DFT results

When MgTiAgTl in F-43m is calculated with GGA-PBE, the bulk modulus B is 76 GPa.
When Nb3Mo3PtAl in Pmm2 (-3% uniaxial strain along [100], other dimensions held) is calculated with rSCAN, the average DOS within approximately ±0.2 eV of the Fermi level is 1.047 states/eV per atom.
We ran HSE06@PBE on α′-AlH3 and found that its computed bandgap energy is 3.94 eV. Measurements on AlH3 (R-3c) find an optical gap of 3.72 eV (powder, UV-vis diffuse reflectance absorption edge).
We ran GGA-PBE on BaMn2O3 in Cmmm and found that its computed bandgap energy is 0.00 eV.